[GGA-PBE] ZrTi2NbSi8 in Pm, no. 6, uniaxial strain ε = -2% along [100]: calculated band gap = 0.00 eV
[HSE06@PBE] willemite-II Si3N4 in I-43d, at 20 GPa: calculated band gap = 5.65 eV [experiment: Si3N4 (amorphous) at ambient pressure: band gap = 5.0 eV (298 K)]
[GW (G₀W₀@LDA)] AlBN2 in P3m1: calculated band gap = 5.75 eV
[GW (G₀W₀@PBEsol)] zinc blende aluminum monophosphide: calculated band gap = 2.33 eV [experiment: band gap = 2.45 eV (300 K)]
[HSE06+D3(BJ)-ATM+SOC] InSb (indium monoantimonide) in F-43m, no. 216, constrained to the GaSb lattice: calculated band gap = 1.17 eV [experiment: unstrained InSb (ZnS type, F-43m): band gap = 0.17 eV (298 K)]
[r²SCAN] zinc blende aluminium arsenide, ε_biax = -1.6% in the (110) plane: calculated band gap = 1.59 eV [experiment: unstrained AlAs (zinc blende, F-43m): band gap = 2.1 eV (photoresponse of surface barrier contact)]
[mBJ] thortveitite-type indium digermanate, ε_biax = +2.4% in the (010) plane: calculated band gap = 3.82 eV [experiment: unstrained In2Ge2O7 (C2/m): band gap = 4.43 eV]
[HSE06@PBE] HfPtS4 in P2/m, no. 10, ε_biax = -1.5% in the (100) plane: calculated band gap = 1.36 eV
[GGA-PBE] HfMoS4 in Pm, no. 6, ε_biax = -1% in the (001) plane: calculated band gap = 0.00 eV
[GGA-PBE] AgTlSTe in P1, no. 1: calculated band gap = 0.00 eV
[HSE06@PBE] M'-yttrium orthotantalate, uniaxial strain ε = +1.6% along [100]: calculated band gap = 5.92 eV [experiment: YTaO4 (P2/c): optical gap = 5.1 eV (at an unstated temperature, from absorption and luminescence, on a powder)]
[AM05] SnSiGe2 in P3m1: calculated band gap = 0.00 eV